Pd₈NiPt (#65); EAM (force field); bulk modulus K 194 GPa
KNa₂TlBrCl₃ (#6), under biaxial strain of -3% in the (001) plane; HSE06+BSE; ground-state direct-exciton binding energy 0.787 eV; E_opt (first bright exciton) 3.777 eV; refractive index n at 589 nm with electron-hole interaction 2.022
MnNi₅ (#65); OFR2 (remark: doubtful: it includes the strain energy of another functional's geometry); E_form -0.1 eV atom⁻¹
BaCuBiSe3 (P21/m); PET-MAD-S 1.6 (machine-learned potential); E_form -1.0 eV atom⁻¹
LiZnPO₄ (#82), -0.5% uniaxial deformation along [100]; MACE-MPA-0 (machine-learned potential); ΔE vs. the undeformed cell 0.059 meV per atom; uniaxial stress σ (positive in tension) -0.298 GPa
3R-MoS₂, +3.6% shear deformation between [11̄00] and [0001]; GFN1-xTB (tight binding) (remark: doubtful: it relaxed to a cell whose proportions differ from the given one's by over 8%); softest optical mode frequency at q = 0 (negative if unstable) 239.8 cm^-1
ScIn₂N₃ (#44); r²SCAN; static εr 12
Ag₂MgGeTe₄ (#121), lattice parameters set to K₂MgGeTe₄ values; TM; DOS within ~0.2 eV of EF 0.056 states/eV per atom
CaCo₂SiP (#107); HSE06; E_form -0.6 eV atom⁻¹
Ca2PdAu (Fm-3m); OFR2; DOS within ~0.2 eV of EF 0.467 states/eV per atom; average band velocity magnitude at EF 6.906 10⁵ m/s
Hg₄MgZnSe₄Te₂ (#21); GAM; volume 33 Å3/atom
In₂HfN₂ (#166); HSE06+D3(BJ); volume 16 Å3/atom
SnO (P63mc); LDA; volume 18 Å3/atom; vs measured: SnO (P4/nmm): volume = 18.13 Å³/atom (296 K, diffraction)
V4Ir (C2/m); HSE06; calculated Eg 0.0 eV
Ca₄RuN₄ (#2); PET-OMat-S (machine-learned potential); volume 15 Å3/atom
CoAu₂CuSn₂ (#71), +1.5% axial strain along [100] at fixed cross-section; HSE06 (remark: not the ground state); DOS within ~0.2 eV of EF 0.315 states/eV per atom; electron spin polarization in an energy window around EF -15.45 %; largest on-site spin moment 2.056 Bohr magnetons
InB₃P₂Sb₂ (#115); HSE06; E_form 0.2 eV atom⁻¹
La2Au (Fm-3m); SevenNet-0 (machine-learned potential); polycrystalline longitudinal sound velocity 2.631 km s⁻¹; transverse acoustic velocity vT in polycrystalline form 0.937 km s⁻¹; θD^el 98.03 K
ScHf₄Ti (#38), under biaxial strain of -2.4% in the (100) plane; r²SCAN; DOS within ~0.2 eV of EF 0.675 states/eV per atom; ΔE vs. the undeformed cell 15.90 meV per atom; mean in-plane stress (negative in compression) -5.045 GPa
Ag₃TiF₇ (#8); PBEsol; E_form -2.0 eV atom⁻¹
TaZnGaAl (#119); HISS; elastic constant C13 66.83 GPa; elastic constant C33 257.3 GPa; elastic constant C44 103.6 GPa; Poisson's ratio (Hill) 0.219; polycrystalline longitudinal sound velocity 5.416 km s⁻¹; transverse acoustic velocity vT in polycrystalline form 3.249 km s⁻¹
ZrSn₂GeO₈ (#82); r²SCAN (remark: without LO-TO splitting); highest phonon wavenumber at q = 0 (without LO–TO splitting) 754 cm^-1
Al₄AsBi₃ (#25); HISS; calculated minimum vertical band gap 0.805 eV
CoAuBi₃ (#11); rev-vdW-DF2; DOS within ~0.2 eV of EF 0.607 states/eV per atom
CsCl-type VRu; MS0; volume 13 Å3/atom; vs measured: volume = 13.37 Å³/atom (diffraction)
PbTe (#194), +1.6% uniaxial deformation along [112̄0]; r²SCAN; volume 36 Å3/atom; vs measured: unstrained PbTe (Fm-3m): volume = 33.60 Å³/atom (diffraction)
MgGaAlSeSTe₂ (#1); AK13; harmonic mean of the directional hole effective masses 1.249 mₑ
Cu₂ZnIn₂Se₄S (#8); HSE06; effective mass of electrons 0.11 mₑ
SrCa3O4 (Pm-3m), +1% biaxial strain in the (001) plane; PBEsol+D3(BJ); static εr 21
NbMo₇ (#139); MS-PBEl; DOS within ~0.2 eV of EF 0.545 states/eV per atom
S (#67), P = 4 GPa; r²SCAN+D3(BJ) (remark: without LO-TO splitting); highest phonon wavenumber at q = 0 (without LO–TO splitting) 762 cm^-1; vs measured: S (Fddd) at ambient pressure: highest zone-centre phonon = 476.8 cm⁻¹ (vibrational spectroscopy below 20 K)
Mg₂LaAg (#216); HSE06; elastic constant C44 23.94 GPa; Poisson's ratio (Hill) 0.312; polycrystalline longitudinal sound velocity 3.831 km s⁻¹; transverse acoustic velocity vT in polycrystalline form 2.004 km s⁻¹; θD^el 229.1 K